Calculations on KPbBiCl6 [P-31c, #163] with r2SCAN+rVV10 yield a calculated minimum direct energy gap of 3.71 eV and a calculated E_gap with SO coupling of 2.88 eV.

Calculations on thallium indium disulfide-III [P6_3/mmc, #194] with HSE06 yield a calculated minimum direct energy gap of 1.97 eV, a calculated E_gap with SO coupling of 0.83 eV and a calculated minimum vertical band gap in the presence of SOC of 1.91 eV. In experiments on TlInS2 (C2/c), the band gap is 2.2 eV (indirect). In experiments on TlInS2 (monoclinic layered, C2/c), the smallest direct gap is 2.28 eV (300 K, optical measurements).

Calculations on cupric tetrafluoroborate (Cu(BF4)2) [C2/m, #12] with HSE06 yield a calculated minimum direct energy gap of 4.65 eV.

With r2SCAN+rVV10, we obtain for C5H9Cl4FeN2 [P2_1, #4] a calculated minimum direct energy gap of 2.21 eV.

Calculations on NaEuP2S6 [P-1] with HSE06 yield a calculated minimum direct energy gap of 0.46 eV.

Calculations on ordered Ba0.2Sr0.8O [C2/m, #12] with HSE06 yield a calculated minimum direct energy gap of 4.45 eV and a calculated E_gap with SO coupling of 4.36 eV.

With HSE06, we obtain for TaMoS4 [Cm, #8] a calculated minimum direct energy gap of 0.75 eV.

Calculations on PdSnS [P2_13, #198] with HSE06 yield a calculated minimum direct energy gap of 0.69 eV, a calculated E_gap with SO coupling of 0.31 eV and a calculated minimum vertical band gap in the presence of SOC of 0.68 eV.

With HSE06, we obtain for NbMn2P12 [C2/c, #15] a calculated minimum direct energy gap of 1.15 eV.

Calculations on β-zinc tetraborate with HSE06 yield a calculated minimum direct energy gap of 7.94 eV and a calculated E_gap with SO coupling of 7.74 eV.

Calculations on CuPtSbO6 [P-31c, #163] with HSE06 yield a calculated minimum direct energy gap of 0.29 eV.

Calculations on SrZnZr2N4 [Cmcm, #63] with HSE06 yield a calculated minimum direct energy gap of 1.60 eV and a calculated E_gap with SO coupling of 1.43 eV.

Calculations on Bi6Ti3MoO18 [P1] with HSE06 yield a calculated minimum direct energy gap of 3.34 eV, a calculated E_gap with SO coupling of 3.21 eV and a calculated minimum vertical band gap in the presence of SOC of 3.29 eV.

With GW (G0W0 from r2SCAN), we obtain for barium yttrium oxide (BaY2O4) [Pnma, #62] a calculated minimum direct energy gap of 5.48 eV, a VBM quasiparticle weight Z of 0.77, a Z_CBM of 0.84, a calculated E_gap with SO coupling of 5.48 eV and a calculated minimum vertical band gap in the presence of SOC of 5.48 eV.

Calculations on Tl2Tb2HfSe6 [C2/m, #12] with HSE06 (remark: 4f levels left out) yield a calculated minimum direct energy gap of 2.50 eV, a calculated E_gap with SO coupling of 1.61 eV and a calculated minimum vertical band gap in the presence of SOC of 2.37 eV.

Calculations on TlAuS2 [P4/mbm, #127] with HSE06 yield a calculated minimum direct energy gap of 1.10 eV, a calculated E_gap with SO coupling of 0.30 eV and a calculated minimum vertical band gap in the presence of SOC of 1.05 eV.